{"compound": "Ag3 Bi1", "space_group": "Pmm2", "method": "r2SCAN meta-GGA", "energy of formation [eV per atom]": 0.13}
{"compound": "Al1 O4 Ta1", "space_group": "P-4m2", "method": "DFT (PBEsol)", "remark": "doubtful", "mean electron mass [electron masses]": 0.79}
{"compound": "L12 Ni3Al", "method": "DFT (PBEsol)", "density of states within about 0.2 eV of the Fermi level [states/eV per atom]": 0.904, "mean Fermi velocity [10⁵ m/s]": 2.379, "spin polarisation near the Fermi level [%]": -39.00, "largest spin moment on one atom [μB]": 0.239, "lab value": "ordered moment = 0.075 μB (cubic Cu3Au type (L1_2), for Ni, magnetisation)"}
{"compound": "Ba1 O3 Ti1", "space_group": "I4/m", "system": "(001) plane strained biaxially by +1%", "method": "PET-OMat-S (machine-learned potential)", "volume [Å³ per atom]": 16.1, "lab value": "unstrained Ba1 O3 Ti1 (R3m): volume = 12.85 Å³/atom (diffraction)"}
{"compound": "hexagonal GaN", "system": "(0001) plane strained biaxially by -1%", "method": "PET-MAD-S 1.6+D3(BJ) (machine-learned potential)", "energy relative to the unstrained cell [meV/atom]": 3.179, "mean in-plane stress, positive in tension [GPa]": -4.557}
{"compound": "Mo1 Nb1 O5", "space_group": "Amm2", "system": "uniaxially strained by -0.5% along [001]", "method": "DFT (PBEsol)", "longest distance from Mo to its first shell of neighbours [Å]": 2.066, "mean transverse strain [%]": 0.129}
{"compound": "alpha-V2O5", "system": "(100) plane strained biaxially by +3%", "method": "DFT (PBE)", "hole mass (harmonic mean over directions) [m_e]": 4.967, "energy relative to the unstrained cell [meV/atom]": 5.617, "mean in-plane stress, positive in tension [GPa]": 2.013}
{"compound": "ordered Ga0.5In0.5N", "space_group": "P-4m2", "system": "external pressure of 1.5 GPa", "method": "r2SCAN meta-GGA", "lattice constant a [Å]": 3.330, "lattice constant c [Å]": 4.779, "density [g/cm³]": 6.662, "mean distance to the nearest neighbour [Å]": 2.010, "mean distance from the N site to its 4 nearest neighbours [Å]": 2.052}
{"compound": "tetragonal PbTiO3", "system": "(110) plane strained biaxially by -2%", "method": "MACE-MPA-0 (machine-learned potential)", "energy relative to the unstrained cell [meV/atom]": 5.999, "mean in-plane stress, positive in tension [GPa]": -3.368}
{"compound": "Ca1 Cd1 Mg2 Se4", "space_group": "Cm", "system": "(001) plane strained biaxially by +1%", "method": "PBE+D3(BJ)", "mean electron mass [electron masses]": 0.19}
{"compound": "D019 Ti3Ga", "space_group": "P6_3/mmc", "method": "SevenNet-l3i5 (machine-learned potential)", "volume [Å³ per atom]": 16.3, "lab value": "volume = 16.54 Å³/atom (diffraction)"}
{"compound": "Sb2 Se2 Te1", "space_group": "R-3m", "system": "+2% (0001) biaxial strain, out-of-plane dimension fixed", "method": "HSE06 hybrid DFT", "calculated band gap [eV]": 0.47}
{"compound": "cubic perovskite CsCdCl3", "system": "(001) plane strained biaxially by +3%", "method": "PBE+D3", "energy relative to the unstrained cell [meV/atom]": 10.61, "mean in-plane stress, positive in tension [GPa]": 1.794}
{"compound": "K1 La1 O6 Ti1 Zr1", "space_group": "I-4", "system": "(001) plane strained biaxially by +3%", "method": "DFT-LDA", "calculated band gap [eV]": 2.33}
{"compound": "rutile SnO2", "space_group": "P42/mnm", "method": "DFT-LDA", "volume [Å³ per atom]": 11.9, "lab value": "volume = 11.91 Å³/atom (diffraction)"}
{"compound": "ordered Hf0.75Zr0.25S1.25Se0.75", "space_group": "Pm", "system": "uniaxially strained by +4.5% along [100]", "method": "DFT-LDA", "hole mass (harmonic mean over directions) [m_e]": 0.271, "energy relative to the unstrained cell [meV/atom]": 17.58, "uniaxial stress, positive in tension [GPa]": 5.741}
{"compound": "C1 O6 Si2", "space_group": "C2", "method": "SevenNet-l3i5 (machine-learned potential)", "shear modulus (Hill average) [GPa]": 60.57, "Young's modulus (Hill average) [GPa]": 142.1, "Poisson's ratio (Hill average)": 0.173, "longitudinal speed of sound in a polycrystal [km/s]": 7.377, "transverse speed of sound in a polycrystal [km/s]": 4.640, "elastic Debye temperature [K]": 688.7}
{"compound": "Bi2 Fe1 O6 Sc1", "space_group": "R3", "system": "(0001) plane strained biaxially by +1%", "method": "PBE+U", "largest spin moment on one atom [μB]": 4.236}
{"compound": "L12 Fe3Pt", "space_group": "Pm-3m", "method": "DFT (PBEsol)", "density of states within about 0.2 eV of the Fermi level [states/eV per atom]": 1.154, "spin polarisation near the Fermi level [%]": -35.62, "shear modulus (Hill average) [GPa]": 62.16, "Young's modulus (Hill average) [GPa]": 167.6, "elastic constant C11 [GPa]": 220.8, "elastic constant C12 [GPa]": 164.9}
{"compound": "Ti2ZrCN2", "space_group": "P3m1", "system": "+2% uniaxial strain along [1-100]", "method": "DFT (PBEsol)", "density of states within about 0.2 eV of the Fermi level [states/eV per atom]": 0.373, "energy relative to the unstrained cell [meV/atom]": 5.422, "uniaxial stress, positive in tension [GPa]": 8.314}
{"compound": "thortveitite-type In2Si2O7", "system": "external pressure of 6 GPa", "method": "DFT (PBEsol)", "calculated band gap [eV]": 3.11}
{"compound": "ordered Ga0.5Al0.5P0.5Sb0.5", "space_group": "Pmm2", "method": "DFT (PBEsol)", "remark": "doubtful: the gap is so narrow that the bands may be inverted", "hole mass (harmonic mean over directions) [m_e]": 0.147}
{"compound": "FePI", "space_group": "Pmn21", "method": "revPBE", "energy of formation [eV per atom]": 0.03}
{"compound": "Cu1 S3 Se1 W1", "space_group": "P3m1", "system": "external pressure of 3 GPa", "method": "DFT-LDA", "calculated band gap [eV]": 0.00}
{"compound": "In1 O6 Sb1 Sr2", "space_group": "P4/mmm", "method": "DFT (PBEsol)", "elastic constant C44 [GPa]": 36.85, "Poisson's ratio (Hill average)": 0.303, "longitudinal speed of sound in a polycrystal [km/s]": 6.107, "transverse speed of sound in a polycrystal [km/s]": 3.249, "elastic Debye temperature [K]": 451.6}
{"compound": "ordered NbW0.5Mo0.5Se4", "space_group": "Imm2", "method": "GFN1-xTB (tight binding)", "volume [Å³ per atom]": 18.5}
{"compound": "ordered Sn0.5Ge0.5Te", "space_group": "R-3m", "method": "r2SCAN meta-GGA", "energy of formation [eV per atom]": -0.13}
{"compound": "Zn3 Zr1", "space_group": "P6_3/mmc", "method": "DFT (PBE)", "volume [Å³ per atom]": 16.5}
{"compound": "O2 Sn1 Zn1", "space_group": "Pm", "method": "PBE+D3(BJ)", "density [g/cm³]": 5.433, "mean distance to the nearest neighbour [Å]": 2.041, "lattice constant a [Å]": 6.185, "lattice constant b [Å]": 4.119, "lattice constant c [Å]": 7.818, "β of the conventional cell [°]": 95.80}
{"compound": "wurtzite LiBr", "space_group": "P63mc", "method": "vdW-DF-cx", "remark": "without LO-TO splitting", "top optical phonon [cm⁻¹]": 344, "lab value": "LiBr (Fm-3m): highest zone-centre phonon = 170 cm⁻¹ (film, far-infrared transmission)"}
{"compound": "Ga6 S3 Se2 Te1", "system": "2D sheet", "method": "DFT-LDA", "remark": "doubtful", "ionization potential [eV]": 6.22}
{"compound": "4H-SiC", "system": "input structure in space group P63mc", "method": "PET-OMat-S (machine-learned potential)", "energy relative to the P3m1 structure [meV/atom]": 1.67}